DFT (r2SCAN) gives AlGaS₂Te in Imm2 (superlattice with 1/1 periodicity) (remark: doubtful: two programs disagree under PBEsol) a volume of 25.8 Å³ per atom.

DFT (LDA) predicts that CdHgTe₂ in P3m1 (superlattice with 1/1 periodicity) has a volume of 32.9 Å³ per atom.

DFT-PBEsol predicts that IrFe2Co2Ni in P2 (1 + 1 superlattice) has a volume of 11.2 Å³ per atom.

SevenNet-0 (machine-learned potential) predicts that AlSnTa₃Zr in Amm2 (superlattice with 2/2 periodicity) has a volume of 19.5 Å³ per atom.

r²SCAN+D3(BJ) predicts that UAs2O6 in C2/m has a volume of 13.8 Å³ per atom.

MACE-MPA-0 (machine-learned potential) predicts that MoWPt2Pd2 in Pmm2 (2 + 2 superlattice) has a volume of 15.3 Å³ per atom.

DFT (r2SCAN) predicts that BaMgNSrZn in Pmmm (superlattice with 1/1 periodicity) has a volume of 25.8 Å³ per atom.

r²SCAN+rVV10 gives GeS₂Sn in Pmc2₁ (superlattice with 1/1 periodicity) a volume of 22.6 Å³ per atom.

DFT (r2SCAN) gives La2Lu2Ge2O in I4/mmm a volume of 23.4 Å³ per atom.

DFT-PBEsol predicts that AuSn2 in Fm-3m has a volume of 24.8 Å³ per atom. As measured, AuSn2 (Pbca) has a volume of 23.72 Å³/atom (diffraction).

DFT-PBEsol predicts that LaYIr2Zn in Pmmm (1 + 1 superlattice) has a volume of 20.4 Å³ per atom.

DFT (r2SCAN) gives BaCoGeSr in Pm (superlattice with 1/1 periodicity) a volume of 33.0 Å³ per atom.

HISS predicts that As₂BaIn₄P₂Sr₃ in Cm (superlattice with 2/2 periodicity) has a volume of 31.0 Å³ per atom.

DFT-PBEsol predicts that AlCu₃GaHf₂Ni in P3m1 (superlattice with 1/1 periodicity) has a volume of 14.6 Å³ per atom.

r²SCAN-L predicts that AuPd in Fd-3m (superlattice with 2/2 periodicity) has a volume of 16.8 Å³ per atom.

rev-vdW-DF2 gives S₂Se₂SnTi in P2/m (superlattice with 2/2 periodicity) a volume of 22.6 Å³ per atom.

DFT-PBEsol gives CrMoP₂ in P-3m1 (superlattice with 1/1 periodicity) a volume of 13.1 Å³ per atom.

DFT (r2SCAN) predicts that AsPRu₃ in P3m1 (superlattice with 3/3 periodicity) has a volume of 14.5 Å³ per atom.

vdW-DF2 gives B₃CoHf in Cmcm a volume of 9.6 Å³ per atom.

DFT-PBEsol gives TaAu3Zn2 in P4/mmm a volume of 15.9 Å³ per atom.

DFT (r2SCAN) predicts that YLu in P-3m1 (4 + 4 superlattice) has a volume of 31.2 Å³ per atom.

DFT-PBEsol predicts that Au₄InLa in F-43m has a volume of 20.6 Å³ per atom.

DFT-PBEsol predicts that Ni₂Pd in P-3m1 has a volume of 12.0 Å³ per atom.

PET-MAD-S 1.6 (machine-learned potential) gives Pb₅Se₆Sn in P4/mmm a volume of 29.2 Å³ per atom.